crystal; symmetry; system; method; result; measured
RhCo2Ir2Al5; P4/mmm; -; DFT (r2SCAN); formation energy per atom -0.9 eV atom⁻¹; -
Co2Sb3 (cobalt antimonide); R-3c, rhombohedral; -; PBEsol+DMFT; "largest long-lived d-shell local moment in the paramagnetic state 0.152 μB; maximum short-time (τ = 0) d-shell moment 1.338 μB; quasiparticle mass enhancement 1.259"; -
TaCu5 intermetallic; P4/mmm, tetragonal; -; ADP (force field); "G_VRH 85.89 GPa; VRH Young's modulus 223.6 GPa; C11 222.6 GPa; C12 105.8 GPa; C13 198.9 GPa; C33 498.0 GPa"; -
orthorhombic Sb2Se3; Pnma; +4.5% shear strain between [001] and [010]; DD-RSH-CAM; calculated direct gap Eg,dir 1.334 eV; unstrained Sb2Se3 (orthorhombic, Pnma): smallest direct gap 1.17 eV (298 K)
Sn2H2Cl4; P21/c, monoclinic; 0.5 GPa; rVV10; electron band mass 1.27 m_0; -
PbZnSe2 (lead zinc selenide); P4/mmm, tetragonal; -; SOGGA; "average DOS within approximately ±0.2 eV of the Fermi level 0.220 states/eV per atom; ⟨vF⟩ 7.369 10⁵ m/s"; -
Bi2Te3-type diindium tritelluride; -; +0.75% [11-20] uniaxial strain; rVV10; average volume per atom 32 Å³ per atom; unstrained In2Te3 (F-43m): volume 35.18 Å³/atom (diffraction)
FeAu7 intermetallic; Fm-3m, cubic; -; DFT-PBEsol; "average DOS within approximately ±0.2 eV of the Fermi level 1.002 states/eV per atom; spin polarisation of the electronic states near the Fermi level -67.92 %; highest spin magnetic moment among all atomic sites 2.993 μB"; -
CrPd2 intermetallic; P21/m, monoclinic; (001) plane strained biaxially by +2.4%; DFT (r2SCAN); magnetic moment per atom 0.0 Bohr magnetons per atom; -
Rb2GeBr2I2; I4/mmm, tetragonal; -; DFT (LDA); calculated direct gap Eg,dir 0.868 eV; -
fcc gold; -; (111) plane strained biaxially by +1.5%, remaining dimensions unchanged; MVS; "reflectivity at 589 nm 92.45 %; n(589 nm) 0.214; k at 589 nm 3.146; n(193 nm) 1.374; k at 193 nm 1.210"; unstrained Au (Fm-3m): refractive index 1.45 (at 400 nm)
CrRh2Ni9 intermetallic; P4/mmm, tetragonal; -; DFT (r2SCAN); magnetic moment per atom 0.9 Bohr magnetons per atom; -